{"compound": "CoB", "space_group": "Pnma", "method": "a learned potential, quasi-harmonic to first order, on a structure that the potential relaxed and DFT didn't", "mean linear thermal expansivity at 300 K calculated with a machine-learned force field (MLFF) [×10⁻⁶ K⁻¹]": 7.6, "average linear CTE (300–1000 K, MLIP) [×10⁻⁶ K⁻¹]": 9.4, "mean Grüneisen constant at 300 K using a machine-learned force field": 1.70, "αV KT (300 K, ML potential) [MPa/K]": 6.57, "a-axis CTE at 300 K (MLIP) [×10⁻⁶ K⁻¹]": 9.4, "linear thermal expansion coefficient along the b axis at 300 K from a machine-learned potential [×10⁻⁶ K⁻¹]": 3.8}
{"compound": "D022 TaNi3", "method": "a learned potential, quasi-harmonic to first order, on a structure that the potential relaxed and DFT didn't", "mean linear thermal expansivity at 300 K calculated with a machine-learned force field (MLFF) [×10⁻⁶ K⁻¹]": 9.0, "average linear CTE (300–1000 K, MLIP) [×10⁻⁶ K⁻¹]": 9.5, "mean Grüneisen constant at 300 K using a machine-learned force field": 1.88, "αV KT (300 K, ML potential) [MPa/K]": 5.97, "a-axis CTE at 300 K (MLIP) [×10⁻⁶ K⁻¹]": 7.3, "linear thermal expansion coefficient along the b axis at 300 K from a machine-learned potential [×10⁻⁶ K⁻¹]": 7.3}
{"compound": "wurtzite cadmium telluride", "method": "a learned potential, quasi-harmonic to first order, on a structure that the potential relaxed and DFT didn't", "mean linear thermal expansivity at 300 K calculated with a machine-learned force field (MLFF) [×10⁻⁶ K⁻¹]": 4.8, "average linear CTE (300–1000 K, MLIP) [×10⁻⁶ K⁻¹]": 5.1, "mean Grüneisen constant at 300 K using a machine-learned force field": 0.55, "αV KT (300 K, ML potential) [MPa/K]": 0.65, "a-axis CTE at 300 K (MLIP) [×10⁻⁶ K⁻¹]": 4.8, "linear thermal expansion coefficient along the b axis at 300 K from a machine-learned potential [×10⁻⁶ K⁻¹]": 4.8, "measured": "CdTe (F-43m): linear thermal expansion coefficient = 5 10⁻⁶/K (300 K); CdTe (zincblende, F-43m): linear thermal expansion coefficient = 5.1 10⁻⁶/K (300 K), Grüneisen parameter = -0.85 (low-temperature limit, from thermal expansion)"}
{"compound": "zinc-blende AlAs", "space_group": "F-43m", "method": "a learned potential, quasi-harmonic to first order, on a structure that the potential relaxed and DFT didn't", "mean linear thermal expansivity at 300 K calculated with a machine-learned force field (MLFF) [×10⁻⁶ K⁻¹]": 4.0, "average linear CTE (300–1000 K, MLIP) [×10⁻⁶ K⁻¹]": 4.8, "mean Grüneisen constant at 300 K using a machine-learned force field": 0.60, "αV KT (300 K, ML potential) [MPa/K]": 0.95, "a-axis CTE at 300 K (MLIP) [×10⁻⁶ K⁻¹]": 4.0, "linear thermal expansion coefficient along the b axis at 300 K from a machine-learned potential [×10⁻⁶ K⁻¹]": 4.0, "measured": "linear thermal expansion coefficient = 5.2 10⁻⁶/K (300 K), Grüneisen parameter = 0.66 (high-temperature value, thermal expansion)"}
{"compound": "Ir4ZnAl3", "space_group": "Pmmm", "method": "a learned potential, quasi-harmonic to first order, on a structure that the potential relaxed and DFT didn't", "mean linear thermal expansivity at 300 K calculated with a machine-learned force field (MLFF) [×10⁻⁶ K⁻¹]": 7.4, "average linear CTE (300–1000 K, MLIP) [×10⁻⁶ K⁻¹]": 8.0, "mean Grüneisen constant at 300 K using a machine-learned force field": 1.91, "αV KT (300 K, ML potential) [MPa/K]": 5.34, "a-axis CTE at 300 K (MLIP) [×10⁻⁶ K⁻¹]": 7.3, "linear thermal expansion coefficient along the b axis at 300 K from a machine-learned potential [×10⁻⁶ K⁻¹]": 7.6}
{"compound": "Be2TeSe", "space_group": "I-42d", "method": "a learned potential, quasi-harmonic to first order, on a structure that the potential relaxed and DFT didn't", "mean linear thermal expansivity at 300 K calculated with a machine-learned force field (MLFF) [×10⁻⁶ K⁻¹]": 7.2, "average linear CTE (300–1000 K, MLIP) [×10⁻⁶ K⁻¹]": 8.9, "mean Grüneisen constant at 300 K using a machine-learned force field": 0.91, "αV KT (300 K, ML potential) [MPa/K]": 1.55, "a-axis CTE at 300 K (MLIP) [×10⁻⁶ K⁻¹]": 7.1, "linear thermal expansion coefficient along the b axis at 300 K from a machine-learned potential [×10⁻⁶ K⁻¹]": 7.1}
{"compound": "sphalerite zinc selenide", "method": "a learned potential, quasi-harmonic to first order, on a structure that the potential relaxed and DFT didn't", "mean linear thermal expansivity at 300 K calculated with a machine-learned force field (MLFF) [×10⁻⁶ K⁻¹]": 6.8, "average linear CTE (300–1000 K, MLIP) [×10⁻⁶ K⁻¹]": 7.3, "mean Grüneisen constant at 300 K using a machine-learned force field": 0.80, "αV KT (300 K, ML potential) [MPa/K]": 1.39, "a-axis CTE at 300 K (MLIP) [×10⁻⁶ K⁻¹]": 6.8, "linear thermal expansion coefficient along the b axis at 300 K from a machine-learned potential [×10⁻⁶ K⁻¹]": 6.8, "measured": "linear thermal expansion coefficient = 7.6 10⁻⁶/K (300 K), Grüneisen parameter = 0.75 (high-temperature value, thermal expansion), linear thermal expansion coefficient = 7.7 10⁻⁶/K"}
{"compound": "lakargiite (calcium zirconate)", "method": "a learned potential, quasi-harmonic to first order, on a structure that the potential relaxed and DFT didn't", "mean linear thermal expansivity at 300 K calculated with a machine-learned force field (MLFF) [×10⁻⁶ K⁻¹]": 7.9, "average linear CTE (300–1000 K, MLIP) [×10⁻⁶ K⁻¹]": 9.1, "mean Grüneisen constant at 300 K using a machine-learned force field": 1.51, "αV KT (300 K, ML potential) [MPa/K]": 3.86, "a-axis CTE at 300 K (MLIP) [×10⁻⁶ K⁻¹]": 2.5, "linear thermal expansion coefficient along the b axis at 300 K from a machine-learned potential [×10⁻⁶ K⁻¹]": 9.4, "measured": "linear thermal expansion coefficient = 10.4 10⁻⁶/K"}
{"compound": "Ag2Al2Te3S", "space_group": "C2", "method": "a learned potential, quasi-harmonic to first order, on a structure that the potential relaxed and DFT didn't", "mean linear thermal expansivity at 300 K calculated with a machine-learned force field (MLFF) [×10⁻⁶ K⁻¹]": 6.5, "average linear CTE (300–1000 K, MLIP) [×10⁻⁶ K⁻¹]": 7.1, "mean Grüneisen constant at 300 K using a machine-learned force field": 0.74, "αV KT (300 K, ML potential) [MPa/K]": 1.04}
{"compound": "antiperovskite Sc3InN", "space_group": "Pm-3m", "method": "a learned potential, quasi-harmonic to first order, on a structure that the potential relaxed and DFT didn't", "mean linear thermal expansivity at 300 K calculated with a machine-learned force field (MLFF) [×10⁻⁶ K⁻¹]": 8.3, "average linear CTE (300–1000 K, MLIP) [×10⁻⁶ K⁻¹]": 9.3, "mean Grüneisen constant at 300 K using a machine-learned force field": 1.40, "αV KT (300 K, ML potential) [MPa/K]": 2.88, "a-axis CTE at 300 K (MLIP) [×10⁻⁶ K⁻¹]": 8.3, "linear thermal expansion coefficient along the b axis at 300 K from a machine-learned potential [×10⁻⁶ K⁻¹]": 8.3}
{"compound": "Sr12Zn2Co6O25", "space_group": "C2/m", "method": "a learned potential, quasi-harmonic to first order, on a structure that the potential relaxed and DFT didn't", "mean linear thermal expansivity at 300 K calculated with a machine-learned force field (MLFF) [×10⁻⁶ K⁻¹]": 10.1, "average linear CTE (300–1000 K, MLIP) [×10⁻⁶ K⁻¹]": 11.1, "mean Grüneisen constant at 300 K using a machine-learned force field": 1.26, "αV KT (300 K, ML potential) [MPa/K]": 3.32}
{"compound": "HfSi2O6", "space_group": "C2/c", "method": "a learned potential, quasi-harmonic to first order, on a structure that the potential relaxed and DFT didn't", "mean linear thermal expansivity at 300 K calculated with a machine-learned force field (MLFF) [×10⁻⁶ K⁻¹]": 0.4, "average linear CTE (300–1000 K, MLIP) [×10⁻⁶ K⁻¹]": 1.5, "mean Grüneisen constant at 300 K using a machine-learned force field": 0.060, "αV KT (300 K, ML potential) [MPa/K]": 0.13}